First-principles data

Sn5GeSi3C (Cm), at 1.5 GPa
functional: r2SCAN meta-GGA
lattice constant a: 21.34 Å
lattice constant b: 4.092 Å
lattice constant c: 5.799 Å
density: 5.191 g/cm³
mean distance to the nearest neighbour: 2.383 Å
shortest distance from C to its first shell of neighbours: 2.208 Å

SnHfF6 (Fm-3m)
functional: HSE06 hybrid DFT
lattice constant a: 8.810 Å
density: 3.994 g/cm³
mean distance to the nearest neighbour: 2.046 Å

A15 Mo3Al (Pm-3n)
functional: r2SCAN meta-GGA
lattice constant a: 4.946 Å
density: 8.640 g/cm³
mean distance to the nearest neighbour: 2.546 Å
measured: a = 4.95 Å (A15), density 8.619 g/cm³ (X-ray)

Nb5Ir (Cmmm)
functional: r2SCAN meta-GGA
lattice constant a: 4.567 Å
lattice constant b: 9.820 Å
lattice constant c: 4.599 Å
density: 10.57 g/cm³
mean distance to the nearest neighbour: 2.796 Å

zinc-blende GaN (F-43m), at 12 GPa
functional: r2SCAN meta-GGA
lattice constant a: 4.425 Å
density: 6.417 g/cm³
mean distance to the nearest neighbour: 1.916 Å
shortest distance from Ga to its first shell of neighbours: 1.916 Å
longest distance from Ga to its first shell of neighbours: 1.916 Å
change in volume: -5.290 %
measured: GaN (cubic, F-43m) at ambient pressure: a = 4.511 Å; GaN (zincblende, F-43m) at ambient pressure: density 6.095 g/cm³

Al2PSbO8 (Cmmm)
functional: r2SCAN meta-GGA
lattice constant a: 6.061 Å
lattice constant b: 6.279 Å
lattice constant c: 5.720 Å
density: 5.106 g/cm³
mean distance to the nearest neighbour: 1.795 Å

CdZn4Se2Te3 (R3m), -2% uniaxial strain along [1-100]
functional: HSE06 hybrid DFT
lattice constant a: 4.218 Å
lattice constant c: 52.89 Å
density: 5.516 g/cm³
mean distance to the nearest neighbour: 2.568 Å
shortest distance from Te to its first shell of neighbours: 2.624 Å
longest distance from Te to its first shell of neighbours: 2.803 Å

CsK2BiF6 (R3), at 6 GPa
functional: r2SCAN meta-GGA
lattice constant a: 6.603 Å
lattice constant c: 14.16 Å
density: 4.976 g/cm³
mean distance to the nearest neighbour: 2.327 Å
shortest distance from K to its first shell of neighbours: 2.446 Å
longest distance from K to its first shell of neighbours: 2.570 Å

NbWSSe3 (P3m1), (0001) plane strained biaxially by -0.8%
functional: r2SCAN+D3(BJ)
lattice constant a: 3.321 Å
lattice constant c: 12.78 Å
density: 7.425 g/cm³
mean distance to the nearest neighbour: 2.514 Å
shortest distance from Nb to its first shell of neighbours: 2.452 Å
longest distance from Nb to its first shell of neighbours: 2.583 Å

SrN6 (Fddd), at 2.5 GPa
functional: HSE06 hybrid DFT
lattice constant a: 6.052 Å
lattice constant b: 11.48 Å
lattice constant c: 11.54 Å
density: 2.843 g/cm³
mean distance to the nearest neighbour: 1.373 Å
shortest distance from Sr to its first shell of neighbours: 2.638 Å
measured: SrN6 (Fddd) at ambient pressure: density 2.73 g/cm³; SrN6 (Fddd): a = 6.12, b = 11.546, c = 11.826 Å (single crystal, single-crystal X-ray diffraction, on the paper's own axes)

SnSi3 (P-3m1), at 3 GPa
functional: r2SCAN meta-GGA
lattice constant a: 3.976 Å
lattice constant c: 13.23 Å
density: 3.723 g/cm³
mean distance to the nearest neighbour: 2.392 Å
shortest distance from Sn to its first shell of neighbours: 2.501 Å
longest distance from Sn to its first shell of neighbours: 2.575 Å

SiGeN2O (P1)
functional: HSE06 hybrid DFT
lattice constant a: 5.285 Å
lattice constant b: 5.462 Å
lattice constant c: 5.679 Å
density: 3.926 g/cm³
mean distance to the nearest neighbour: 1.700 Å
shortest distance from Si to its first shell of neighbours: 1.634 Å

Mn2FeSn3 (Cmmm)
functional: DFT (PBEsol)
lattice constant a: 5.289 Å
lattice constant b: 9.070 Å
lattice constant c: 4.395 Å
density: 8.221 g/cm³
mean distance to the nearest neighbour: 2.639 Å

C2Cl4S2 (P21/c)
functional: rVV10
lattice constant a: 6.322 Å
lattice constant b: 5.899 Å
lattice constant c: 9.247 Å
density: 2.239 g/cm³
mean distance to the nearest neighbour: 1.810 Å
β of the conventional cell: 98.50 °

C2BrNO (P-1)
functional: HSE06+D3
remark: doubtful: two programs disagree under rVV10
lattice constant a: 4.239 Å

BiCuSeO (P4/nmm), at 12 GPa
functional: DFT (PBEsol)
lattice constant a: 3.816 Å
lattice constant c: 8.341 Å
density: 10.05 g/cm³
mean distance to the nearest neighbour: 2.352 Å
shortest distance from Se to its first shell of neighbours: 2.422 Å
longest distance from Se to its first shell of neighbours: 2.422 Å
measured: BiCuSeO (ZrCuSiAs type, P4/nmm) at ambient pressure: a = 3.927, c = 8.929 Å, density 8.9 g/cm³ (298 K, theoretical density from lattice parameters)

CdHg3Se4 (I-42m)
functional: r2SCAN meta-GGA
lattice constant a: 6.170 Å
lattice constant c: 12.35 Å
density: 7.279 g/cm³
mean distance to the nearest neighbour: 2.665 Å
mean distance from Se to its 4 nearest neighbours: 2.672 Å

NbAuLi (Cmme)
functional: r2SCAN meta-GGA
lattice constant a: 3.946 Å
lattice constant b: 4.081 Å
lattice constant c: 12.62 Å
density: 9.705 g/cm³
mean distance to the nearest neighbour: 2.725 Å
shortest distance from Nb to its first shell of neighbours: 2.838 Å

L12 MnPt3 (Pm-3m), (111) plane strained biaxially by -1%
functional: r2SCAN meta-GGA
lattice constant a: 3.894 Å
density: 18.01 g/cm³
mean distance to the nearest neighbour: 2.737 Å
shortest distance from Mn to its first shell of neighbours: 2.737 Å
longest distance from Mn to its first shell of neighbours: 2.770 Å
strain normal to the (111) plane: 0.786 %
measured: unstrained MnPt3 (cP4, Pm-3m): a = 3.9 Å

InAl6N7 (R3m), -0.5% uniaxial strain along [0001]
functional: r2SCAN meta-GGA
lattice constant a: 3.149 Å
lattice constant c: 54.17 Å
density: 4.014 g/cm³
mean distance to the nearest neighbour: 1.893 Å
shortest distance from Al to its first shell of neighbours: 1.851 Å
longest distance from Al to its first shell of neighbours: 1.919 Å

C6H4ClNO2 (P1), at 3 GPa
functional: r2SCAN+D3(BJ)
lattice constant a: 3.408 Å
lattice constant b: 6.582 Å
lattice constant c: 6.719 Å
density: 1.980 g/cm³
mean distance to the nearest neighbour: 1.205 Å
shortest distance from N to its first shell of neighbours: 1.326 Å
measured: C6H4ClNO2 (P1): a = 3.678, b = 6.937, c = 7.037 Å (single crystal, 90 K, single-crystal X-ray diffraction, on the paper's own axes)

GeSn2Te3 (P-3m1)
functional: DFT (PBEsol)
lattice constant a: 4.347 Å
lattice constant c: 10.71 Å
density: 6.562 g/cm³
mean distance to the nearest neighbour: 3.057 Å

KTlS3 (Cmc21)
functional: r2SCAN meta-GGA
lattice constant a: 7.236 Å
lattice constant b: 10.20 Å
lattice constant c: 7.322 Å
density: 4.174 g/cm³
mean distance to the nearest neighbour: 2.515 Å
shortest distance from K to its first shell of neighbours: 3.144 Å

ScTaAl4 (F-43m)
functional: r2SCAN meta-GGA
lattice constant a: 7.350 Å
density: 5.583 g/cm³
mean distance to the nearest neighbour: 2.743 Å

SrMnSn (P4/nmm)
functional: DFT (PBEsol)
remark: not the ground state
lattice constant a: 4.644 Å
lattice constant c: 7.375 Å
density: 5.455 g/cm³
mean distance to the nearest neighbour: 2.933 Å
mean distance from Sn to its 4 nearest neighbours: 2.735 Å
measured: a = 4.659, c = 7.743 Å (diffraction)

YSc2InN4 (I4/mmm), -1% [110] uniaxial strain
functional: r2SCAN meta-GGA
lattice constant a: 4.653 Å
lattice constant c: 9.296 Å
density: 5.770 g/cm³
mean distance to the nearest neighbour: 2.322 Å
shortest distance from Sc to its first shell of neighbours: 2.324 Å
longest distance from Sc to its first shell of neighbours: 2.327 Å

MgAg2SnSe4 (I-4)
functional: r2SCAN meta-GGA
lattice constant a: 6.106 Å
lattice constant c: 11.76 Å
density: 5.109 g/cm³
mean distance to the nearest neighbour: 2.584 Å

PtS2Cl6 (P-1), at 2 GPa
functional: r2SCAN+D3(BJ)
lattice constant a: 4.845 Å
lattice constant b: 5.749 Å
lattice constant c: 7.770 Å
density: 3.839 g/cm³
mean distance to the nearest neighbour: 2.114 Å
shortest distance from Pt to its first shell of neighbours: 2.256 Å
measured: PtS2Cl6 (P-1): a = 4.339, b = 6.821, c = 8.174 Å (on the paper's own axes)

SbBiTeSe2 (Cm)
functional: r2SCAN+D3(BJ)
lattice constant a: 14.86 Å
lattice constant b: 4.140 Å
lattice constant c: 9.891 Å
density: 6.753 g/cm³
mean distance to the nearest neighbour: 2.807 Å
β of the conventional cell: 94.93 °

Cs2SrCaH6 (Fm-3m)
functional: HSE06 hybrid DFT
lattice constant a: 9.474 Å
density: 3.121 g/cm³
mean distance to the nearest neighbour: 2.520 Å

La3In2 (Immm)
functional: r2SCAN meta-GGA
lattice constant a: 5.327 Å
lattice constant b: 7.407 Å
lattice constant c: 8.193 Å
density: 6.639 g/cm³
mean distance to the nearest neighbour: 3.134 Å
mean distance from In to its 9 nearest neighbours: 3.371 Å

ZrIBr2 (Ama2)
functional: r2SCAN+D3(BJ)
lattice constant a: 6.302 Å
lattice constant b: 6.849 Å
lattice constant c: 12.52 Å
density: 4.647 g/cm³
mean distance to the nearest neighbour: 2.750 Å
mean distance from I to its 2 nearest neighbours: 2.894 Å